r2SCAN gives Th2Ge3Sb (Cmmm) a V/N of 24.6 Å³/atom.

r2SCAN gives the calcium magnesium oxide CaMg3O4 (Pm-3m) a κph,a (300 K, r2SCAN BTE) of 13.44 W/(m·K), a κ_lat,b (300 K, BTE, r2SCAN) of 13.44 W/(m·K), a c-axis lattice thermal conductivity at 300 K from the Boltzmann transport equation with r2SCAN of 13.44 W/(m·K), a cutoff MFP giving half of the total lattice thermal conductivity at 300 K by the BTE with the r2SCAN meta-GGA of 63.3 nm, an average lattice thermal conductivity κL at 300 K without isotope scattering (Boltzmann transport equation, r2SCAN) of 13.56 W/(m·K) and a four-phonon (4ph) share of scattering among the phonons responsible for heat transport at 300 K from the Peierls–Boltzmann equation in r2SCAN of 14.0 %.

r2SCAN predicts that the calcium silver telluride CaAg2Te2 (P-3m1) has a volumetric mass density of 6.15 g/cm3, a ΔE vs. competing phases of 15 meV/atom and an atomisation energy per atom of 3.29 eV per atom.

r2SCAN predicts that Ga2Cu2TeSe3 (C2) has a κph,a (300 K, r2SCAN BTE) of 7.55 W/(m·K), a κ_lat,b (300 K, BTE, r2SCAN) of 6.51 W/(m·K), a c-axis lattice thermal conductivity at 300 K from the Boltzmann transport equation with r2SCAN of 7.05 W/(m·K), a cutoff MFP giving half of the total lattice thermal conductivity at 300 K by the BTE with the r2SCAN meta-GGA of 174.2 nm, an average lattice thermal conductivity κL at 300 K without isotope scattering (Boltzmann transport equation, r2SCAN) of 7.14 W/(m·K) and a four-phonon (4ph) share of scattering among the phonons responsible for heat transport at 300 K from the Peierls–Boltzmann equation in r2SCAN of 12.1 %.

r2SCAN gives the barium magnesium fluoride Ba2Mg3F10 (C2/m) a lattice thermal conductivity along the most conductive direction at 300 K (BTE, r2SCAN) of 1.85 W/(m·K).

r2SCAN predicts that a (02-21)-oriented surface of Li-Pr-Cu compound Li2Pr2Cu15 (R-3m) has an E_surf of 1.32 J/m².

r2SCAN, with independent particles predicts that the iron cobalt germanide Fe8Co2Ge (C2/m) has an extinction coefficient κ of the film at a wavelength of 193 nm of 1.69 and a film n at 193 nm of 1.43.

r2SCAN gives the lithium cadmium tin sulfide Li2CdSnS4 (I-4) a V/N of 22.9 Å³/atom. Measurements on Li2CdSnS4 (Pmn21) find a volume of 22.48 Å³/atom (296 K, diffraction).

Boltzmann equation in r2SCAN+rVV10 predicts that MgZn3S4 (P-43m) has a ratio of coherence conductivity κc to total lattice thermal conductivity κL at 300 K (BTE with the r2SCAN functional) of 1.13 %, a max-to-min anisotropy ratio of the phonon thermal conductivity at 300 K from r²SCAN BTE calculations of 1.00, a lattice thermal conductivity along the least conductive direction at 300 K (BTE, r2SCAN) of 20.81 W/(m·K), a r2SCAN BTE mode-averaged phonon linewidth normalized by frequency at 300 K of 1.41 % and a direction-averaged lattice thermal conductivity κL at 300 K from dispersion-corrected r2SCAN of 20.81 W/(m·K).

HSE06 gives BaCeO3 (barium cerate) (Pnma) a calculated band gap Eg of 4.18 eV. Measurements on it find a band gap of 4.1 eV (optical absorption).

r2SCAN+rVV10 gives MgIn2GeN4 (Pmn21) a V/N of 13.5 Å³/atom.

HSE06 predicts that NaK2BP2 (C2/m) has a phonon thermal conductivity along a at 300 K from the BTE with HSE06 force constants of 0.69 W/(m·K), a BTE-calculated LTC along the b axis at 300 K using HSE06 of 0.98 W/(m·K), a lattice part of the thermal conductivity parallel to c at 300 K (Boltzmann transport theory, HSE06 hybrid DFT) of 0.91 W/(m·K), a κ-weighted median phonon MFP (HSE06, BTE, 300 K) of 5.8 nm, a HSE06-BTE average κ_lat at 300 K with no isotope scattering of 0.87 W/(m·K) and a HSE06-BTE ratio of four-phonon to total scattering for heat-conducting modes at T = 300 K of 21.3 %.

HSE06 gives BiSe2 (bismuth diselenide) (C2/m) a calculated band gap Eg of 1.27 eV.

r2SCAN+rVV10 gives CdAg2SiTe4 (I-42m) a V/N of 31.0 Å³/atom.

perturbation theory (r2SCAN) predicts that ordered ZnTe0.8S0.2 (Imm2) has an electronic dielectric constant supplied to AMSET of 7.5.

LDA predicts that pseudobrookite-type cobalt dititanate (compare: mixture) has a V0 (LDA) of 10.79 Å³/atom, a LDA formation energy of -2.724 eV per atom and a maximum atomic moment m_max within the LDA of 2.18 μB.

r2SCAN+D4 predicts that the (10-17) surface of Sb4Te2Se (R-3m) (remark: perhaps lowered by a distortion) has an E_surf of 0.42 J/m².

an independent-particle absorption spectrum (r2SCAN, shifted to HSE06's gap) gives B-tantalum pentoxide a calculated energy of the absorption threshold above the fundamental gap of 0.27 eV, a birefringence (λ = 589 nm) of 0.152 and a n(589 nm) of 2.24. As measured, Ta2O5 (phase not stated) has a refractive index of 2.24 (single crystal, at 514.5 nm).

r2SCAN with the coupling to phonons predicts that Al8BC5 (R-3m) has a γ (r2SCAN) of 11.67 mJ/(mol K²).

HSE06 gives the lutetium molybdenum oxide Lu2MoO6 (C2/c) a calculated band gap Eg of 3.19 eV.

r2SCAN predicts that Al2BeSiN4 (Pc) (temperature: 300) has a c-axis lattice thermal conductivity at 300 K from the Boltzmann transport equation with r2SCAN of 122.72 W/(m·K) and a relative increase in r²SCAN κ_lat at T = 300 K on removing phonon-isotope scattering of 0.76 %.

HSE06 gives ordered GeTe0.75Se0.25 (P2/c) a calculated band gap Eg of 0.59 eV.

r2SCAN with the coupling to phonons gives Sm2Pt3Ga5 (Ibam) a γ (r2SCAN) of 16.51 mJ/(mol K²).

HSE06 predicts that InCuSiTe4 (I-4) has a calculated smallest direct gap of 1.94 eV, a calculated energy gap including spin-orbit interaction of 1.62 eV, a volumetric mass density of 5.34 g/cm3 and a ΔE vs. competing phases of 12 meV/atom.